Simulation summary

Calculations on alpha-lithium oxide with r2SCAN yield a mean atomic volume of 8.0 Å³/atom. In the lab, Li2O (Fm-3m) shows a volume of 8.26 Å³/atom (diffraction).

With r2SCAN, we obtain for Bi2Fe (I4/mcm, no. 140) a mean atomic volume of 23.9 Å³/atom.

With PBEsol, we obtain for γ-TiAl (P4/mmm) a mean atomic volume of 15.8 Å³/atom.

With r²SCAN+rVV10, we obtain for BiBa2I (R-3m, no. 166) a mean atomic volume of 46.1 Å³/atom.

With r²SCAN+rVV10, we obtain for TaAgK2S4 (Fddd, no. 70) a mean atomic volume of 27.0 Å³/atom. In experiments on it, the volume is 27.69 Å³/atom (diffraction).

With r²SCAN+rVV10, we obtain for rock-salt SnSb (Fm-3m) a mean atomic volume of 28.4 Å³/atom. In experiments on it, the volume is 28.79 Å³/atom (diffraction).

With r²SCAN+rVV10, we obtain for Cs2HfF6 (P-3m1) a mean atomic volume of 18.8 Å³/atom. In the lab, it shows a volume of 19.65 Å³/atom (diffraction).

Calculations on potassium hexafluorogallate (K3GaF6) (Fm-3m, no. 225) with r2SCAN yield a mean atomic volume of 16.4 Å³/atom. As measured, it has a volume of 16.26 Å³/atom (diffraction).

With r2SCAN, we obtain for BiK3F6 (Fm-3m, no. 225) a mean atomic volume of 21.1 Å³/atom.

Calculations on RbScO2 (P63/mmc) with r2SCAN yield a mean atomic volume of 14.6 Å³/atom. When RbScO2 (P63/mmc) is measured, the volume is 14.63 Å³/atom (diffraction).

Calculations on perovskite NiLiH3 with r2SCAN yield a mean atomic volume of 6.7 Å³/atom.

With r2SCAN, we obtain for CdMg3S4 (P-43m, no. 215) a mean atomic volume of 23.3 Å³/atom.

Calculations on AlInCs2F6 (Fm-3m, no. 225) with r2SCAN yield a mean atomic volume of 18.3 Å³/atom.

Calculations on L21 AlHfNi2 with r2SCAN yield a mean atomic volume of 13.8 Å³/atom.

Calculations on YPtSb (F-43m) with r²SCAN+rVV10 yield a mean atomic volume of 23.5 Å³/atom. In experiments on it, the volume is 23.05 Å³/atom (diffraction).

With r²SCAN+D4, we obtain for alpha-hafnium nitride bromide a mean atomic volume of 21.4 Å³/atom. In experiments on it, the volume is 21.12 Å³/atom (diffraction).

With r²SCAN+rVV10, we obtain for sodium hexafluorostannate (Na2SnF6) (P42/mnm, no. 136) a mean atomic volume of 13.9 Å³/atom.

Calculations on AgYS2 (P3m1, no. 156) with r2SCAN yield a mean atomic volume of 23.4 Å³/atom.

With r2SCAN, we obtain for K2Zn(CO3)2 (R-3m) a mean atomic volume of 12.0 Å³/atom.

Calculations on full-Heusler AlVFe2 with r2SCAN yield a mean atomic volume of 11.3 Å³/atom.

Calculations on cubic CsPbBr3 (Pm-3m) with r²SCAN+rVV10 yield a mean atomic volume of 40.7 Å³/atom. Experiment gives CsPbBr3 (Pm-3m) a volume of 40.45 Å³/atom (diffraction).

With r2SCAN, we obtain for LuPt2Si (Pnma) a mean atomic volume of 16.8 Å³/atom.

Calculations on elpasolite Cs2NaLuCl6 (Fm-3m) (no spin) with r²SCAN+rVV10 yield a mean atomic volume of 29.4 Å³/atom.

Calculations on L21 AlPd2Sc with r2SCAN yield a mean atomic volume of 15.9 Å³/atom.

Calculations on KSbS2 (R-3m, no. 166) with r²SCAN+rVV10 yield a mean atomic volume of 25.7 Å³/atom.

Calculations on CaKP (P4/nmm, no. 129) with r2SCAN yield a mean atomic volume of 31.3 Å³/atom.

With HSE06, we obtain for InKO2 (R-3m, no. 166) a mean atomic volume of 14.5 Å³/atom.

Calculations on BeAlB (F-43m) with r2SCAN yield a mean atomic volume of 10.1 Å³/atom.

Calculations on sodium carbonate (Na2CO3) (P63/mmc, no. 194) with HSE06 yield a mean atomic volume of 12.3 Å³/atom. Experimentally, Na2CO3 (C2/m) has a volume of 11.52 Å³/atom (diffraction).

With r²SCAN+rVV10, we obtain for GaKGe (P63/mmc, no. 194) a mean atomic volume of 27.4 Å³/atom.